Formula	Symmetry	System	lab value	Method	Remark	Result
CdHgZnTe3	#1	arsenic atom occupying a tellurium lattice site (site 1 of 6), 1 in 18	-	DFT-PBE	doubtful: it includes the strain energy of another functional's geometry	substitution energy 1.1 eV
PtCuSn2	#164	(11-20) face, 6.2 Å film	-	DFT-PBEsol	-	surface energy 1.1 J/m²
BaSr2Ti3O9	#164	-	-	rigid-ion Morse (force field)	-	shear modulus (Hill average) 92.46 GPa; Young's modulus (Hill average) 234.0 GPa; elastic constant C11 313.5 GPa; elastic constant C12 104.8 GPa; elastic constant C13 81.66 GPa; elastic constant C33 335.0 GPa
BiSbTe3	-	two-dimensional (2D) nanosheet	-	DFT-PBE	-	ionization energy 5.1 eV
ε-indium monoselenide	-	two-dimensional (2D) nanosheet, 3 layers	-	DFT-r2SCAN	-	ionization energy 5.8 eV
baddeleyite titanium dioxide	-	(001) face, 5.0 Å film	TiO2 (phase not stated): electron affinity 4 eV	DFT-r2SCAN	-	electron affinity 4.6 eV
1T-niobium disulfide	-	-	-	WC	-	density of states within about 0.4 eV of the Fermi level 0.534 states/eV per atom
Cu2O	Pn-3m	(111) surface, 10.0 Å film	bulk Cu2O (Pn-3m): band gap 2.17 eV (0 K, direct)	HSE03	-	theoretical band gap 1.6 eV
molybdenum digermanide	#62	(100) face, 12.6 Å film	-	DFT-PBEsol	-	work function 4.8 eV
Ti2CrN3	#71	-	-	DFT-PBEsol	-	theoretical band gap 0.0 eV
ordered HfGe0.5Si0.5Te	#115	-	-	DFT-PBEsol	-	density of states within about 0.4 eV of the Fermi level 0.176 states/eV per atom
gallium phosphide	#166	-	GaP (F-43m): volume 20.24 Å³/atom (diffraction)	PET-OMat-S (machine-learned potential)	-	volume 21 Å³ per atom
HfZrSe2Te2	Pm	sheet, 1 layer	-	PBE+D3(BJ)	-	formation energy -1.0 eV per atom
In2Ga3AlN6	Cm	neutral N interstitial, 24-atom cell	-	DFT-PBEsol	-	largest shift of a host atom 0.749 Å
ordered W0.5Mo0.5Se2	#51	two-dimensional (2D) nanosheet, 2 layers	-	HSE06@PBE	-	electron affinity 3.5 eV
ordered Sn0.2Si0.8C	#8	neutral vacant silicon site (site 3 of 4), 30-atom cell, from the pure elements	-	SevenNet-l3i5 (machine-learned potential)	-	formation energy 7.0 eV
MgAl2	P-3m1	-	-	DFT-PBEsol	-	density of states within about 0.4 eV of the Fermi level 0.424 states/eV per atom
YLaSiGeO7	#1	-	-	DFT-PBEsol	-	mean distance from Ge to its 4 nearest neighbours 1.757 Å
ordered In0.5Al0.5P0.25As0.75	#160	neutral vacant arsenic site (next to 4 In), 32-atom cell, from the pure elements	-	DFT-r2SCAN	doubtful: it includes the strain energy of another functional's geometry	formation energy 2.6 eV
ZrO2	P42/nmc	(100) surface, 3.6 Å film	-	DFT-PBEsol	-	ionization energy 6.3 eV
zincite (zinc oxide)	-	(10-10) face, 8.4 Å film	electron affinity 4.6 eV ((10-10) face)	DFT-PBEsol	-	electron affinity 4.9 eV
MoNbSe4	P-6m2	-	-	GFN1-xTB (tight binding)	doubtful: it relaxed to a cell whose proportions differ from the given one's by over 8%	density of states within about 0.4 eV of the Fermi level 0.555 states/eV per atom
ordered Hf0.5Zr0.5GeO4	#5	neutral interstitial fluorine, 24-atom cell	-	DFT-PBEsol	doubtful: it relaxed to a cell whose proportions differ from the given one's by over 8%	net spin moment of the cell 1 μB; largest spin moment on one atom 0.226 μB
matlockite (PbFCl)	P4/nmm	neutral Pb interstitial, 24-atom cell	-	HSE06@PBE	doubtful	theoretical gap between filled and empty levels 1.066 eV